Calculated properties

## Cr2FeP3 (space group Pnma)
PBEsol results
E_form: -0.67 eV/atom

## intermetallic LaPdBi (space group No. 186)
r²SCAN results
E_form: -1.05 eV/atom

## uranium nitride U₃N₅ (space group No. 194)
r²SCAN results
E_form: -1.53 eV/atom

## ZrTi2Si (space group P4/mmm)
r²SCAN results
E_form: -0.60 eV/atom

## titanium nickel germanide TiNi₅Ge (space group No. 194)
r²SCAN results
E_form: -0.20 eV/atom

## Ba₆Hf₃TaMoTcO₁₈ (space group No. 6)
r²SCAN results
E_form: -3.22 eV/atom

## La₂SbO₅ (space group No. 2)
r2SCAN+rVV10 results
E_form: -2.98 eV/atom

## scandium iron silicide ScFe₄Si₂ (space group No. 58)
r²SCAN results
E_form: -0.39 eV/atom

## lanthanum scandium nitride La₂ScN₃ (space group No. 1)
r²SCAN results
E_form: -1.67 eV/atom

## barium lanthanum copper oxide BaLaCu₂O₄ (space group No. 51)
HSE06 results
E_form: -2.05 eV/atom

## scandium molybdenum nitride ScMo₂N₃ (space group No. 194)
r²SCAN results
E_form: -0.89 eV/atom

## aluminum niobium oxide Al₃NbO₆ (space group No. 63)
r²SCAN results
E_form: -3.06 eV/atom

## yttrium silicide Y₃Si₅ (space group No. 14), NSP calculation
r²SCAN results
E_form: -0.71 eV/atom

## intermetallic VPdAu₃ (space group No. 8)
r²SCAN results
E_form: -0.18 eV/atom

## platinum phosphide Pt₃P₇ (space group No. 148)
r2SCAN+rVV10 results
E_form: -0.35 eV/atom

## PdIn₂GeTe₅ (space group No. 11)
r2SCAN+rVV10 results
E_form: -0.33 eV/atom

## barium chromium sulfide Ba₃Cr₂S₇ (space group No. 11)
r²SCAN results
E_form: -1.53 eV/atom

## iron(III) fluoride (space group No. 136)
r2SCAN+U results
E_form: -2.60 eV/atom
experimental value: FeF3 (R-3c): formation enthalpy = -1042.3 kJ/mol (298 K)

## intermetallic Ti₃NbMn₆Al₂ (space group No. 156)
r²SCAN results
E_form: -0.21 eV/atom

## copper aluminum tin phosphide CuAl₂Sn₂P₅ (space group No. 5)
r²SCAN results
E_form: -0.36 eV/atom

## Ni3TiTe5 (space group P-1)
r2SCAN+rVV10 results
E_form: -0.39 eV/atom

## Sb3Te5 (space group I4/mmm)
r2SCAN+rVV10 results
E_form: 0.01 eV/atom

## Sb₂SiSe₇ (space group No. 4)
r2SCAN+rVV10 results
E_form: -0.24 eV/atom

## intermetallic PdIn (space group No. 198)
PBEsol results
E_form: -0.54 eV/atom
experimental value: PdIn (Pm-3m): formation enthalpy = -0.6364 eV/atom (powder, 320 K, liquid-tin solution calorimetry)

## Ni₂TeS₂ (space group No. 2)
r2SCAN+rVV10 results
E_form: -0.38 eV/atom

## Cr₄Sb₂P₃ (space group No. 12)
r2SCAN+rVV10 results
E_form: -0.31 eV/atom

## gallium tungsten nitride Ga₃WN₅ (space group No. 7)
r2SCAN+rVV10 results
E_form: -0.58 eV/atom

## thorium iron arsenide ThFe₂As₂ (space group No. 139)
r²SCAN results
E_form: -0.66 eV/atom

## Fe₂SBr₂ (space group No. 62)
r2SCAN+rVV10 results
E_form: -0.61 eV/atom

## BaVSe4 (space group P1)
r²SCAN results
E_form: -1.24 eV/atom

## CdZnTe2 (space group I-42d)
r²SCAN results
E_form: -0.56 eV/atom

## copper iridium oxide CuIrO₂ (space group No. 12)
r²SCAN results
E_form: -0.65 eV/atom